First-principles data

Formula & Space group & System & expt. & Theory & Remark & Result \\
\hline
CaCuBi & #216 & - & - & SOGGA & without LO-TO splitting & highest phonon wavenumber at q = 0 (without LO–TO splitting) 198 cm⁻¹ \\
VB4 & #71 & - & - & r2SCAN & - & computed bandgap 0.00 eV \\
Ta2Mo2S7Te & #156 & +1% uniaxial deformation along [1-100], cell otherwise fixed & - & r2SCAN+D3(BJ) & - & electronic density of states near the Fermi level (within about 0.4 eV) 0.349 states/eV per atom; strain-induced change in total energy 1.116 meV atom⁻¹; uniaxial normal stress (compression negative) 2.003 GPa \\
Ag3Sn & Imm2 & - & Ag3Sn (Pmmn): formation enthalpy = -18.76 kJ/mol (298.15 K, solid-state EMF at 327-427 K) & r2SCAN-L & - & formation energy per atom 0.06 eV per atom \\
fluorite TiO2 & #225 & - & - & rSCAN & doubtful: it includes the strain energy of another functional's geometry & relative total energy (Pbcn phase taken as zero) 274.9 meV atom⁻¹ \\
NaCN & Cc & at 0.5 GPa & - & HSE06 & - & computed bandgap 6.62 eV \\
Ti4W5 & #139 & - & - & HISS & - & cell volume per atom 16.0 A^3/atom \\
Ge7C3 & #8 & - & - & r2SCAN & - & crystal density 5.662 g/cm³; mean nearest-neighbour (NN) spacing 2.012 Å; length of lattice vector a 11.79 Å; cell parameter along the b axis 3.529 Å; lattice parameter c 8.798 Å; conventional-cell β 119.2 deg \\
Co3Cu2 & R-3m & - & - & r2SCAN & - & formation energy per atom 0.04 eV per atom \\
Al4MnCu & #123 & - & - & optB86b-vdW & doubtful: it includes the strain energy of another functional's geometry & formation energy per atom -0.19 eV per atom \\
Ti2FeN & #194 & - & - & TM & - & net spin moment 0.23 μ_B/atom \\
S & P21/c & -3.6% uniaxial strain along [001] & unstrained S (Fddd): volume = 25.76 Å³/atom (298 K, diffraction) & HSE06+D3 & - & cell volume per atom 27.4 A^3/atom \\
Cd3ZnS2Te2 & Pm & - & - & HSE06 & - & average nearest-neighbor distance at the 4-coordinate Zn site 2.572 Å \\
Be2Mg3Se2Te3 & #160 & - & - & HSE06 & - & computed Eg^dir 2.260 eV \\
CsRb2Au3Sb2 & #166 & - & - & HSE06 & - & crystal density 6.678 g/cm³; mean nearest-neighbour (NN) spacing 3.093 Å; length of lattice vector a 6.663 Å; lattice parameter c 22.08 Å; average nearest-neighbor distance at the 14-coordinate Rb site 3.892 Å \\
Mg2PdAl & P4/mmm & -2.4% uniaxial strain along [100] & - & LDA & - & electronic density of states near the Fermi level (within about 0.2 eV) 0.345 states/eV per atom; Fermi velocity averaged over the Fermi surface 9.100 10⁵ m/s; strain-induced change in total energy 1.194 meV atom⁻¹; uniaxial normal stress (compression negative) -0.807 GPa \\
O & #12 & at p = 4.5 GPa & - & HSE06+D3(BJ) & - & electron band mass 1.12 m_0 \\
Mn4Co8Sn3Si & #166 & - & - & r2SCAN & - & computed bandgap 0.00 eV \\
Cr3FeAl4 & #123 & - & - & MACE-MPA-0 (machine-learned potential) & not the ground state & B0 107 GPa \\
NiAs-type MgTe & P63/mmc & +1.5% biaxial strain in the (0001) plane & - & r2SCAN & - & directionally averaged hole effective mass (harmonic mean) 0.330 m_0; strain-induced change in total energy 3.924 meV atom⁻¹; average of the two in-plane principal stresses (tension taken as positive) 1.567 GPa \\
CaNbO3 & #221 & in the CaVO3 lattice & - & r2SCAN & - & electronic density of states near the Fermi level (within about 0.2 eV) 0.191 states/eV per atom \\
Nb4Co3Ni3Ga2 & #6 & - & - & r2SCAN & - & crystal density 9.116 g/cm³; mean nearest-neighbour (NN) spacing 2.480 Å; length of lattice vector a 4.842 Å; cell parameter along the b axis 7.674 Å; lattice parameter c 4.867 Å; conventional-cell β 119.5 deg \\
RuBi4Br2 & #87 & biaxially strained by +3% in the (110) plane, cell otherwise fixed & - & r2SCAN+D3(BJ) & doubtful & directionally averaged hole effective mass (harmonic mean) 3.054 m_0 \\
gray As & - & - & highest zone-centre phonon = 255.7 cm⁻¹ (single crystal, Raman scattering at room temperature) & r2SCAN+D3(BJ) & without LO-TO splitting & highest phonon wavenumber at q = 0 (without LO–TO splitting) 259 cm⁻¹ \\